HfZrS2Se2 [P3m1], +1.2% biaxial strain in the (0001) plane by r²SCANh -> calculated band gap 1.30 eV
Mg₃CdZn₂O₆ [P3m1], +1% isotropic strain within the (0001) plane by DFT-PBE -> energy relative to the unstrained cell 1.244 meV/atom, mean in-plane stress, positive in tension 1.629 GPa
SnSiO4 [Cmmm] by GW (G₀W₀@PBE) -> calculated band gap 4.19 eV
TlCuAl₂O₄ [P-6m2] by HSE06+D3(BJ)-ATM -> largest spin moment on one atom 0.215 μB
HfN [P63/mmc], at 15 GPa by DFT (LDA) -> density of states within about 0.2 eV of the Fermi level 0.241 states/eV per atom
Al7As4Sb3 [R3m], -0.5% biaxial strain in the (0001) plane by PET-OMAD-S (machine-learned potential) -> volume 25.3 Å³ per atom
rock-salt silver chloride, uniaxial [110] strain of +1.5% by MACE-MPA-0+D3(BJ) (machine-learned potential) -> volume 21.1 Å³ per atom [measured: unstrained AgCl (Fm-3m): volume 21.33 Å³/atom (diffraction)]
LiCaN [Pnma], +1% isotropic strain within the (001) plane by PET-OMat-S (machine-learned potential) -> volume 14.5 Å³ per atom